First-principles data

Crystal  Space group  Case  experimental value  Functional  Remark  Result
CaMgZn2Ga  I-4m2, tetragonal  -  -  HSE03  without LO-TO splitting  maximum zone-center phonon frequency (no LO-TO splitting) 237 cm^-1
GaNbO4  I-4, tetragonal  uniaxial strain ε = -1% along [110]  -  LDA  -  energy relative to the unstrained structure 0.293 meV atom⁻¹; tension-positive uniaxial stress -0.284 GPa
stannite BeCu2SnSe4  -  -  -  r²SCAN  without LO-TO splitting  maximum zone-center phonon frequency (no LO-TO splitting) 492 cm^-1
MgZr2In  Fm-3m, cubic  -  -  LDA  -  min. optical phonon freq. at Γ (imag. as negative) 145.2 cm^-1
TiC  P-6m2  -  -  GW (G0W0@PBEsol)  doubtful  mean magnitude of the group velocity on the Fermi surface 2.796 10⁵ m/s
MgZnGeS4  I-4, tetragonal  uniaxial strain ε = +2.4% along [110]  -  PBEsol  without LO-TO splitting  maximum zone-center phonon frequency (no LO-TO splitting) 379 cm^-1
Ga3AlPAs3  P3m1, trigonal  -2% biaxial strain parallel to (0001)  -  HSE06  -  a-axis length 3.889 Å; cell parameter along the c axis 13.18 Å; volumetric mass density 4.731 g/cm3; average nearest-neighbour interatomic distance 2.398 Å; minimum first-shell distance around Al 2.410 Å; distance from aluminum to the furthest atom in its first coordination sphere 2.461 Å
SrMgHgN2  I4mm, tetragonal  -  -  r²SCAN  doubtful  average distance from the Hg site to its 2 nearest neighbors 2.056 Å
zinc-blende ZnS  -  uniaxial strain ε = -1% along [001]  unstrained ZnS (β (cubic), F-43m): density = 4.1 g/cm³ (theoretical density)  r²SCAN  -  volumetric mass density 4.151 g/cm3; average nearest-neighbour interatomic distance 2.331 Å; minimum first-shell distance around Zn 2.331 Å; distance from zinc to the furthest atom in its first coordination sphere 2.331 Å; ⟨ε⊥⟩ 0.376 %
Ti2GaGe3  Amm2  -  -  r²SCAN  -  formation energy per atom -0.5 eV/atom
Y3PtAl3Sn2  P-62m, hexagonal  constrained to the Y3CoAl3Sn2 lattice  -  MS-B86bl  -  density of states within about 0.2 eV of the Fermi energy 0.480 states/eV per atom
L12 Pd3Sn  Pm-3m  -  volume = 15.61 Å³/atom (diffraction)  PBEsol  -  mean atomic volume 16 Å^3/atom
CaAg3Si2  Cmmm, orthorhombic  -  -  r2SCAN+D3(BJ)-ATM  -  computed VBM–CBM gap 0.0 eV
Mn2RhB2  Cmmm  +4.5% shear strain between [010] and [001]  -  LDA  -  density of states within about 0.2 eV of the Fermi energy 0.938 states/eV per atom; degree of spin polarisation around EF 6.72 %; largest atomic spin magnetic moment 2.141 μ_B
Li2MgGeTe4  I-4, tetragonal  +2% biaxial strain parallel to (001)  -  PBEsol  without LO-TO splitting  maximum zone-center phonon frequency (no LO-TO splitting) 339 cm^-1
BaCaN4  C2  -  -  r²SCAN  -  density of states within about 0.4 eV of the Fermi energy 0.469 states/eV per atom; highest Gamma-point phonon wavenumber of the calculated cell 1609 cm^-1
NaAg3ZrTe4  P-43m, cubic  -  -  PBEsol  -  mean atomic volume 31 Å^3/atom
Y2HfTiN2O4  C2, monoclinic  -  -  PBEsol  -  orientationally averaged effective hole mass (harmonic average) 1.114 m_0; shear modulus (VRH average) 89.30 GPa; Young's modulus (Voigt–Reuss–Hill average) 231.3 GPa; highest Gamma-point phonon wavenumber of the calculated cell 861.5 cm^-1; Hill-averaged Poisson ratio 0.295; polycrystalline longitudinal sound velocity 6.722 km/s
LiCu2VS3Se  Cm, monoclinic  -  -  HSE06  -  volumetric mass density 3.297 g/cm3; average nearest-neighbour interatomic distance 2.249 Å; a-axis length 7.666 Å; b 7.823 Å; cell parameter along the c axis 6.053 Å; lattice angle β of the conventional cell 92.04 °
Ba2Ag  I4/mmm, tetragonal  -  -  LDA  -  density of states within about 0.2 eV of the Fermi energy 1.060 states/eV per atom; mean magnitude of the group velocity on the Fermi surface 3.639 10⁵ m/s
CuHfN2  I4_1/amd, tetragonal  -  -  r²SCAN  -  density of states within about 0.2 eV of the Fermi energy 0.319 states/eV per atom
Ba3HfZr2O9  P-3m1, trigonal  +1.12% shear deformation between [0001] and [11-20]  -  HSE06  -  computed lowest direct bandgap 5.037 eV; energy relative to the unstrained structure 0.639 meV atom⁻¹; stress in shear 1.247 GPa
Zn2CdHgS3Se  Amm2, orthorhombic  +1.5% biaxial strain parallel to (100)  -  HSE06  without LO-TO splitting  maximum zone-center phonon frequency (no LO-TO splitting) 293 cm^-1
Pb3Zn2Se5  R3m, rhombohedral  +2% biaxial strain parallel to (0001)  -  r2SCAN+rVV10  -  min. optical phonon freq. at Γ (imag. as negative) 20.45 cm^-1